Calculated properties

MgGeTe₃ (Pm) by revTPSS (remark: doubtful: it includes the strain energy of another functional's geometry) => formation energy per atom -0.31 eV atom⁻¹
HfWO₅ (Pm), N_O center (site 5 of 5), sublattice concentration 1/20 by DFT-PBEsol (remark: doubtful) => density of states within about 0.4 eV of the Fermi energy 0.172 states/eV per atom
ordered GaP₀.₅As₀.₅ (P3m1), Ge_Ga center (site 1 of 6), sublattice concentration 1/18 by PET-OMat-S (machine-learned potential) => substitution energy E_sub 0.99 eV
ordered Hf₀.₄Zr₀.₆N (C2/m), neutral Vac_Zr center (site 1 of 2), relative to the pure elements, supercell of 30 atoms by r2SCAN+SOC (remark: doubtful: it includes the strain energy of another functional's geometry) => E_f 2.02 eV
InAlS₃ (R-3), neutral Vac_In center, relative to the pure elements, supercell of 30 atoms by WC (remark: doubtful: it includes the strain energy of another functional's geometry) => E_f 5.07 eV
AgCoO2 (R-3m), (11-20) surface, 4.3 Å film by DFT-r2SCAN => EA 4.74 eV
WCrP₂ (P3m1) by DFT-r2SCAN (remark: doubtful: it includes the strain energy of another functional's geometry) => formation energy per atom -0.38 eV atom⁻¹
magnesium aluminum oxide spinel (Fd-3m) by DFT-PBE (remark: doubtful: it includes the strain energy of another functional's geometry) => formation energy per atom -2.96 eV atom⁻¹ [measured: formation enthalpy = -2300.3 kJ/mol (spinel, 298 K, assessed for consistency with phase equilibria)]
ordered In₀.₂Al₀.₈N (R-3m), neutral Vac_Al center (site 2 of 2), relative to the pure elements, supercell of 40 atoms by PET-OMat-S (machine-learned potential) => E_f 7.29 eV
In₂AlN₃ (P3m1), neutral Vac_In center (site 1 of 2), 24-atom simulation cell by LAK => net magnetic moment of the simulation cell (spin only) 3 μB, highest spin moment of any atom 0.578 μB
InGaP2 (P3m1), (11-20) surface, 4.0 Å film by DFT (LDA) => EA 3.93 eV
AuCuSn₂, slab model of the (10-10) surface, ~8 Å thick, outermost Sn replaced by In by DFT-PBE => workfunction 3.91 eV
RuSbS (P21/c) by DFT (LDA) (remark: doubtful: it includes the strain energy of another functional's geometry) => formation energy per atom -0.59 eV atom⁻¹
Ba₂OS (R-3m), neutral Vac_O center, 28-atom simulation cell by DFT-PBEsol (remark: doubtful: the moment doesn't fit the electron count, so bands are partly filled on this k-mesh) => net magnetic moment of the simulation cell (spin only) 0.854 μB, highest spin moment of any atom 0.018 μB
W6Mo (C2/m) by DFT-PBE => density of states within about 0.2 eV of the Fermi energy 0.475 states/eV per atom
zinc-blende GaP (F-43m), (110) surface, 15.6 Å film by DFT-PBE => specific surface energy 0.75 J m-2 [measured: surface energy = 1.9 J/m² (zinc-blende, (110) face)]
CuCrBr4 (P2/m) by r2SCAN+rVV10 => volume per atom 24.2 Å³ per atom
NbWGe2Si2, (100) film, about 12 Å thick (on the ordered crystal's own axes), with Hf for the outermost Ge by DFT-PBEsol => mean nearest-neighbour (NN) spacing 2.648 angstrom, geometric thickness (center to center of the outermost atoms) 11.20 angstrom, separation between a replacement atom and the closest atom in the rest of the thin film 2.728 angstrom
Pt₃Cu (Pmmm) by DFT-PBE => formation energy per atom -0.06 eV atom⁻¹
KNO3 (R3m) by DFT-r2SCAN => lattice constant a 5.454 angstrom, c lattice constant 8.692 angstrom, density 2.249 g cm⁻³, mean nearest-neighbour (NN) spacing 1.565 angstrom, minimum interatomic distance 1.261 angstrom [measured: a = 5.47, c = 8.992 Å (single crystal, 298 K, single-crystal X-ray diffraction); KNO3 (α, Pnma): density = 2.11 g/cm³ (289 K)]
Fe₆CoNiB₈ (Pm) by MACE-MPA-0 (machine-learned potential) => formation energy per atom -0.35 eV atom⁻¹
AlInO₃ (R32), neutral Al_In center, relative to the pure elements, supercell of 40 atoms by DFT-PBEsol => E_f -3.44 eV
ordered Mg₀.₄Zn₀.₆O (R3m) by WC => calculated largest eigenvalue gap in the neighborhood of the Fermi level 1.286 eV, calculated E_gap (HOMO-LUMO) 1.286 eV [measured: Mg0.4Zn0.6O (alloy, wurtzite, P63mc): optical gap = 4.35 eV (film, 298 K, direct-gap plot, excitonic edge, barrier layer, optical transmittance)]
β-germanium(IV) nitride (P6₃/m) by DFT-r2SCAN => calculated largest eigenvalue gap in the neighborhood of the Fermi level 2.230 eV, calculated E_gap (HOMO-LUMO) 2.230 eV